First-principles data

[PBEsol] nordenskiöldine (CaB2SnO6): polycrystalline shear modulus in the Voigt-Reuss-Hill approximation = 60.46 GPa, VRH-averaged elastic modulus E = 156.0 GPa, single-crystal elastic constant C11 = 268.0 GPa, single-crystal elastic constant C12 = 93.14 GPa, single-crystal elastic constant C13 = 80.19 GPa
[LDA] B3 BeTe: polycrystalline shear modulus in the Voigt-Reuss-Hill approximation = 43.52 GPa, VRH-averaged elastic modulus E = 106.6 GPa, single-crystal elastic constant C11 = 107.1 GPa, single-crystal elastic constant C12 = 43.24 GPa, single-crystal elastic constant C44 = 53.55 GPa [experiment: BeTe (F-43m): C11 89 GPa (film, Raman frequencies of folded acoustic phonons)]
[PET-OMAD-S (machine-learned potential)] barium sulfide BaS3 in #113: polycrystalline shear modulus in the Voigt-Reuss-Hill approximation = 23.77 GPa, VRH-averaged elastic modulus E = 59.55 GPa, single-crystal elastic constant C11 = 63.48 GPa, single-crystal elastic constant C12 = 38.24 GPa, single-crystal elastic constant C13 = 23.21 GPa, single-crystal elastic constant C33 = 65.77 GPa
[PET-OMAD-S (machine-learned potential)] Zr-Sc-Ru compound ZrScRu2 in #123: polycrystalline shear modulus in the Voigt-Reuss-Hill approximation = 71.31 GPa, VRH-averaged elastic modulus E = 186.7 GPa, Γ-point frequency of the computational cell's topmost phonon branch = 267.6 cm⁻¹, E_mix (ref. ZrRu and ScRu, both Pm-3m) = -61.42 meV/atom, Poisson's ratio νH in the Hill approximation = 0.309, polycrystalline longitudinal elastic wave velocity vl = 5.468 km s⁻¹
[PET-OMAD-S (machine-learned potential)] Cu-Al compound CuAl3 in #139: polycrystalline shear modulus in the Voigt-Reuss-Hill approximation = 27.37 GPa, VRH-averaged elastic modulus E = 74.50 GPa, single-crystal elastic constant C11 = 130.1 GPa, single-crystal elastic constant C12 = 77.65 GPa, single-crystal elastic constant C13 = 59.27 GPa, single-crystal elastic constant C33 = 151.7 GPa
[PBEsol] wurtzite AgBr: polycrystalline shear modulus in the Voigt-Reuss-Hill approximation = 3.93 GPa, VRH-averaged elastic modulus E = 11.38 GPa, single-crystal elastic constant C11 = 42.84 GPa, single-crystal elastic constant C12 = 35.48 GPa, single-crystal elastic constant C13 = 32.65 GPa [experiment: AgBr (Fm-3m): shear modulus 8.7 GPa (isotropic-solid value), Young's modulus 24.7 GPa]
[PBEsol] zinc-blende AlAs in F-43m: polycrystalline shear modulus in the Voigt-Reuss-Hill approximation = 39.71 GPa, VRH-averaged elastic modulus E = 100.6 GPa, single-crystal elastic constant C11 = 107.8 GPa, single-crystal elastic constant C12 = 54.17 GPa, single-crystal elastic constant C44 = 51.69 GPa [experiment: shear modulus 44 GPa, Young's modulus 116 GPa, C11 120.5 GPa (cubic, 298 K), C12 57.5 GPa (zincblende), C44 57.2 GPa (zinc blende, 300 K)]
[PET-OMAD-S (machine-learned potential)] LaRu2Si2 in I4/mmm: polycrystalline shear modulus in the Voigt-Reuss-Hill approximation = 64.80 GPa, VRH-averaged elastic modulus E = 166.1 GPa, single-crystal elastic constant C11 = 224.9 GPa, single-crystal elastic constant C12 = 125.7 GPa, single-crystal elastic constant C13 = 80.36 GPa, single-crystal elastic constant C33 = 157.6 GPa
[PET-OMAD-S (machine-learned potential)] Ta-Mo compound TaMo2 in #139, in the unit cell of WMo2: polycrystalline shear modulus in the Voigt-Reuss-Hill approximation = 92.71 GPa, VRH-averaged elastic modulus E = 249.4 GPa, single-crystal elastic constant C11 = 433.0 GPa, single-crystal elastic constant C12 = 186.4 GPa, single-crystal elastic constant C13 = 190.6 GPa, single-crystal elastic constant C33 = 417.1 GPa
[PBEsol] As1 B2 N1 in #115: polycrystalline shear modulus in the Voigt-Reuss-Hill approximation = 174.1 GPa, VRH-averaged elastic modulus E = 407.7 GPa, single-crystal elastic constant C11 = 438.6 GPa, single-crystal elastic constant C12 = 55.24 GPa, single-crystal elastic constant C13 = 106.8 GPa, single-crystal elastic constant C33 = 446.3 GPa
[PBEsol] indium nitride InN: polycrystalline shear modulus in the Voigt-Reuss-Hill approximation = 54.16 GPa, VRH-averaged elastic modulus E = 143.4 GPa, single-crystal elastic constant C11 = 215.6 GPa, single-crystal elastic constant C12 = 107.7 GPa, single-crystal elastic constant C13 = 88.97 GPa, single-crystal elastic constant C33 = 223.0 GPa [experiment: C12 104 GPa (wurtzite, 300 K); InN (P63mc): C11 225 GPa (film, grazing-incidence inelastic x-ray scattering), C13 108 GPa (film, grazing-incidence inelastic x-ray scattering), C33 265 GPa (film, grazing-incidence inelastic x-ray scattering)]
[PBEsol] β-PbF2: polycrystalline shear modulus in the Voigt-Reuss-Hill approximation = 24.13 GPa, VRH-averaged elastic modulus E = 65.58 GPa, single-crystal elastic constant C11 = 113.2 GPa, single-crystal elastic constant C12 = 59.44 GPa, single-crystal elastic constant C44 = 22.46 GPa [experiment: shear modulus 22.7 GPa (β), Young's modulus 60.6 GPa (β), C11 88.8 GPa (fluorite, single crystal), C12 47.2 GPa (cubic, single crystal, 300 K), C44 24.54 GPa (fluorite, single crystal)]
[PBEsol] HfSiC2 in P3m1: polycrystalline shear modulus in the Voigt-Reuss-Hill approximation = 62.60 GPa, VRH-averaged elastic modulus E = 167.6 GPa, single-crystal elastic constant C11 = 288.9 GPa, single-crystal elastic constant C12 = 103.4 GPa, single-crystal elastic constant C13 = 133.2 GPa
[PBEsol] Pb3 Se2 Te1 in #164: polycrystalline shear modulus in the Voigt-Reuss-Hill approximation = 29.01 GPa, VRH-averaged elastic modulus E = 73.04 GPa, single-crystal elastic constant C11 = 87.79 GPa, single-crystal elastic constant C12 = 24.81 GPa, single-crystal elastic constant C13 = 39.39 GPa
[PBEsol] B1 In1 N1 P1 in #156: polycrystalline shear modulus in the Voigt-Reuss-Hill approximation = 76.49 GPa, VRH-averaged elastic modulus E = 193.2 GPa, single-crystal elastic constant C11 = 250.5 GPa, single-crystal elastic constant C12 = 71.45 GPa, single-crystal elastic constant C13 = 55.71 GPa, single-crystal elastic constant C33 = 371.0 GPa
[GFN1-xTB (tight binding)] Al4 As1 P3 in #115: polycrystalline shear modulus in the Voigt-Reuss-Hill approximation = 35.17 GPa, VRH-averaged elastic modulus E = 90.32 GPa, single-crystal elastic constant C11 = 124.2 GPa, single-crystal elastic constant C12 = 31.04 GPa, single-crystal elastic constant C13 = 54.09 GPa, single-crystal elastic constant C33 = 100.4 GPa
[PET-OMAD-S (machine-learned potential)] ScAu2 in I4/mmm: polycrystalline shear modulus in the Voigt-Reuss-Hill approximation = 51.33 GPa, VRH-averaged elastic modulus E = 135.9 GPa, single-crystal elastic constant C11 = 155.2 GPa, single-crystal elastic constant C12 = 122.3 GPa, single-crystal elastic constant C13 = 92.06 GPa, single-crystal elastic constant C33 = 244.8 GPa
[PET-OMat-S (machine-learned potential)] NbWRhAl in P4mm: polycrystalline shear modulus in the Voigt-Reuss-Hill approximation = 16.17 GPa, VRH-averaged elastic modulus E = 47.17 GPa, single-crystal elastic constant C11 = 202.9 GPa, single-crystal elastic constant C12 = 194.9 GPa, single-crystal elastic constant C13 = 157.0 GPa, single-crystal elastic constant C33 = 289.9 GPa
[MACE-MPA-0 (machine-learned potential)] RuMo3N4 in P-6m2: polycrystalline shear modulus in the Voigt-Reuss-Hill approximation = 139.2 GPa, VRH-averaged elastic modulus E = 369.1 GPa, single-crystal elastic constant C11 = 518.5 GPa, single-crystal elastic constant C12 = 241.4 GPa, single-crystal elastic constant C13 = 230.8 GPa, single-crystal elastic constant C33 = 772.0 GPa
[PBEsol] As1 Ga4 P3 in #160: polycrystalline shear modulus in the Voigt-Reuss-Hill approximation = 50.75 GPa, VRH-averaged elastic modulus E = 125.9 GPa, single-crystal elastic constant C11 = 157.4 GPa, single-crystal elastic constant C12 = 47.47 GPa, single-crystal elastic constant C13 = 37.78 GPa
[PET-OMat-S (machine-learned potential)] iridium palladium silicide IrPdSi2 in #123: polycrystalline shear modulus in the Voigt-Reuss-Hill approximation = 13.23 GPa, VRH-averaged elastic modulus E = 38.73 GPa, single-crystal elastic constant C11 = 217.4 GPa, single-crystal elastic constant C12 = 164.2 GPa, single-crystal elastic constant C13 = 157.7 GPa, single-crystal elastic constant C33 = 212.1 GPa
[PET-MAD-S 1.6 (machine-learned potential)] tantalum niobium carbide TaNb2C3 in #164: polycrystalline shear modulus in the Voigt-Reuss-Hill approximation = 129.9 GPa, VRH-averaged elastic modulus E = 329.8 GPa, single-crystal elastic constant C11 = 403.4 GPa, single-crystal elastic constant C12 = 129.2 GPa, single-crystal elastic constant C13 = 180.5 GPa, single-crystal elastic constant C33 = 352.8 GPa
[PBEsol] defect chalcopyrite CdGa2Te4 in I-4: polycrystalline shear modulus in the Voigt-Reuss-Hill approximation = 17.48 GPa, VRH-averaged elastic modulus E = 44.05 GPa, single-crystal elastic constant C11 = 44.71 GPa, single-crystal elastic constant C12 = 19.04 GPa, single-crystal elastic constant C13 = 25.56 GPa, single-crystal elastic constant C33 = 47.37 GPa
[PBEsol] AlBN2 in R3m: polycrystalline shear modulus in the Voigt-Reuss-Hill approximation = 144.2 GPa, VRH-averaged elastic modulus E = 364.1 GPa, single-crystal elastic constant C11 = 448.5 GPa, single-crystal elastic constant C12 = 174.8 GPa, single-crystal elastic constant C13 = 96.36 GPa
[PBEsol] mercury cadmium sulfide HgCdS2 in #160: polycrystalline shear modulus in the Voigt-Reuss-Hill approximation = 16.65 GPa, VRH-averaged elastic modulus E = 45.79 GPa, single-crystal elastic constant C11 = 89.72 GPa, single-crystal elastic constant C12 = 50.15 GPa, single-crystal elastic constant C13 = 44.00 GPa, single-crystal elastic constant C33 = 93.15 GPa
[PBEsol] zircon-type YAsO4 in #141: polycrystalline shear modulus in the Voigt-Reuss-Hill approximation = 56.62 GPa, VRH-averaged elastic modulus E = 149.2 GPa, single-crystal elastic constant C11 = 240.3 GPa, single-crystal elastic constant C12 = 43.35 GPa, single-crystal elastic constant C13 = 93.32 GPa, single-crystal elastic constant C33 = 318.4 GPa
[PET-OMAD-S (machine-learned potential)] L12 ZnPt3: polycrystalline shear modulus in the Voigt-Reuss-Hill approximation = 69.90 GPa, VRH-averaged elastic modulus E = 189.1 GPa, single-crystal elastic constant C11 = 275.9 GPa, single-crystal elastic constant C12 = 182.7 GPa, single-crystal elastic constant C44 = 91.73 GPa, Poisson's ratio νH in the Hill approximation = 0.353
[PBEsol] tetragonal GeO2: polycrystalline shear modulus in the Voigt-Reuss-Hill approximation = 132.4 GPa, VRH-averaged elastic modulus E = 333.1 GPa, single-crystal elastic constant C11 = 290.8 GPa, single-crystal elastic constant C12 = 172.3 GPa, single-crystal elastic constant C13 = 166.7 GPa, single-crystal elastic constant C33 = 535.6 GPa [experiment: shear modulus 150.8 GPa (rutile structure, 298 K, isotropic average), Young's modulus 378 GPa (tetragonal), C11 337.2 GPa (rutile structure, 298 K), C12 188.2 GPa (rutile structure, 298 K), C13 187.4 GPa (single crystal, ultrasonics), C33 599.4 GPa (rutile structure, 298 K)]
[PBEsol] magnesium oxide MgO, biaxial ε∥ = -1.5%, (001) plane: polycrystalline shear modulus in the Voigt-Reuss-Hill approximation = 132.4 GPa, VRH-averaged elastic modulus E = 315.5 GPa, strain energy per atom = 4.586 meV/atom, average in-plane stress (tensile positive) = -5.367 GPa, Poisson's ratio νH in the Hill approximation = 0.192 [experiment: unstrained MgO (Fm-3m): Poisson's ratio 0.18 (295 K, Voigt-Reuss-Hill average of measured elastic constants); unstrained MgO (cubic, Fm-3m): Young's modulus 320 GPa; unstrained MgO (periclase, Fm-3m): shear modulus 130.3 GPa (298 K, isotropic average)]
[PET-OMAD-S (machine-learned potential)] potassium magnesium phosphide KMgP in #129: polycrystalline shear modulus in the Voigt-Reuss-Hill approximation = 20.26 GPa, VRH-averaged elastic modulus E = 49.72 GPa, single-crystal elastic constant C11 = 71.73 GPa, single-crystal elastic constant C12 = 9.55 GPa, single-crystal elastic constant C13 = 17.46 GPa, single-crystal elastic constant C33 = 44.48 GPa
[PBEsol] B1 BaO: polycrystalline shear modulus in the Voigt-Reuss-Hill approximation = 37.71 GPa, VRH-averaged elastic modulus E = 97.52 GPa, single-crystal elastic constant C11 = 136.8 GPa, single-crystal elastic constant C12 = 49.37 GPa, single-crystal elastic constant C44 = 34.18 GPa, Γ-point frequency of the computational cell's topmost phonon branch = 168.2 cm⁻¹ [experiment: shear modulus 36.7 GPa, C11 122 GPa (cubic, single crystal, 298 K), C12 50.03 GPa (rock salt, 298 K), C44 35.5 GPa (single crystal, 293 K, ultrasonic)]
[PET-OMAD-S (machine-learned potential)] lead tin selenide PbSnSe2 in #166: polycrystalline shear modulus in the Voigt-Reuss-Hill approximation = 22.23 GPa, VRH-averaged elastic modulus E = 57.52 GPa, single-crystal elastic constant C11 = 75.88 GPa, single-crystal elastic constant C12 = 23.53 GPa, single-crystal elastic constant C13 = 39.68 GPa, single-crystal elastic constant C33 = 60.06 GPa